First-principles data

compound  space group  case  method  remark  result  measured
TaNb2N3  P21/m  -  GGA-PBEsol  -  N(E) within ~0.4 eV of EF 0.406 states/eV per atom  -
Mo2S8SnW  P-6m2, no. 187  -  rev-vdW-DF2  -  N(E) within ~0.4 eV of EF 0.090 states/eV per atom  -
InSe  -  nanosheet  LDA  -  E_vac − E_VBM 6.21 eV  -
wurtzite BN  -  applied [1-100]–[11-20] shear of +1.12%  PET-OMAD-S (machine-learned potential)  without LO-TO splitting  highest-frequency Γ mode without LO–TO splitting 1130 cm^-1  unstrained BN (hexagonal, AA' stacking, P63/mmc): highest zone-centre phonon 1367 cm⁻¹ (infrared spectroscopy)
ordered In0.375Ga0.625N  Pm, no. 6  -  LDA  -  harmonic average of the effective mass of holes over crystal directions 0.286 m_0  -
ordered WTaGe1.5Si2.5  Pm, no. 6  -  GGA-PBE  doubtful: it includes the strain energy of another functional's geometry  enthalpy of formation -0.20 eV atom⁻¹  -
Cd4O4SbY  P4/mmm, no. 123  lattice parameters set to YCd4AsO4 values  AM05  doubtful: the gap is so narrow that the bands may be crossed or inverted  computed band gap Eg 0.08 eV  -
Al3CuNi  P3m1, no. 156  -  r²SCAN  -  computed band gap Eg 0.00 eV  -
CHfNZr  R3m, no. 160  lattice parameters set to ZrTaCN values  GGA-PBE  -  computed band gap Eg 0.00 eV  -
Cs3AuS  P63/mmc  -  GGA-PBEsol  without LO-TO splitting  highest-frequency Γ mode without LO–TO splitting 227 cm^-1  -
Lu4O12Ti3  R-3, no. 148  -  GGA-PBEsol  doubtful: it includes the strain energy of another functional's geometry  enthalpy of formation -3.47 eV atom⁻¹  -
Bi2LaLiO7  I-4m2, no. 119  applied [100]–[001] shear of +1.8%  GGA-PBE  -  E_strain 0.315 meV/atom; shearing stress 0.350 GPa  -
ordered Sn0.25Ge0.75Se0.25Te0.75  Cm, no. 8  (001)-plane biaxial strain: +2%  GGA-PBE  -  cell length a 14.49 Å; lattice parameter b 4.316 Å; c 7.543 Å; calculated density 5.746 g/cm³; avg. NN distance rNN 2.842 Å; minimum first-shell coordination distance d_min of Te 2.854 Å  -
HfSnS4  -  sheet, on the lattice of TiSnS4  HSEsol  -  computed band gap Eg 0.75 eV  -
I4Zr  P2/c, no. 13  -  HSE06@PBE  -  computed band gap Eg 2.83 eV  -
BCZn  P-6m2, no. 187  -  GGA-PBE  -  N(E) within ~0.2 eV of EF 0.277 states/eV per atom  -